Computed values

C12H6N2O2S in P2_1/c, at 6 GPa; HSE06+D3; volume: 8.8 Å³ per atom [experimental value: C12H6N2O2S (P21/c) at ambient pressure: volume = 10.99 Å³/atom (120 K, diffraction)]
Hf6C3N in C2; PET-OMAD-S (machine-learned potential); formation energy: -1.06 eV per atom
C14H8CuP6O2 in P-1, at 3 GPa; SOGGA11; density of states within about 0.4 eV of the Fermi level: 0.098 states/eV per atom
Pb3RuFe2O9 in P4/mmm; DFT-PBEsol; theoretical band gap: 0.00 eV
cubic VN, at 8 GPa; DFT-PBEsol; density of states within about 0.2 eV of the Fermi level: 0.765 states/eV per atom; mean Fermi velocity: 4.726 10⁵ m/s
La2Pt4InSi3 in P-4m2, +2% biaxial strain parallel to (001); rSCAN; density of states within about 0.2 eV of the Fermi level: 0.481 states/eV per atom
MoCu3RuNi3 in Cm; DFT-PBEsol; density of states within about 0.4 eV of the Fermi level: 1.001 states/eV per atom; energy relative to the Pmm2 order: -64.63 meV/atom
GeCO4 in I-4; DFT-r2SCAN (remark: doubtful); hole mass (harmonic mean over directions): 4.120 m_e
chalcopyrite CuBSe2, -1.5% biaxial strain parallel to (001); vdW-DF-cx; volume: 16.5 Å³ per atom
Na2HgMnCl6 in R3, spins ferromagnetic; PBEsol+U; largest spin moment on one atom: 4.464 μB
Cs2UO2Cl4 in C2/m, +1.5% biaxial strain parallel to (001); r2SCAN+D4; lowest optical phonon at the zone centre (negative if imaginary): 38.90 cm⁻¹; mean electronic relative permittivity: 2.771; long-wavelength refractive index (mean over directions): 1.665 [experimental value: unstrained Cs2UO2Cl4 (C2/m): refractive index = 1.687 (at 589 nm, greatest principal value)]
AgCr4MnSe8 in F-43m; DFT-HSE06; density of states within about 0.4 eV of the Fermi level: 0.190 states/eV per atom; spin polarisation near the Fermi level: 63.46 %; largest spin moment on one atom: 4.405 μB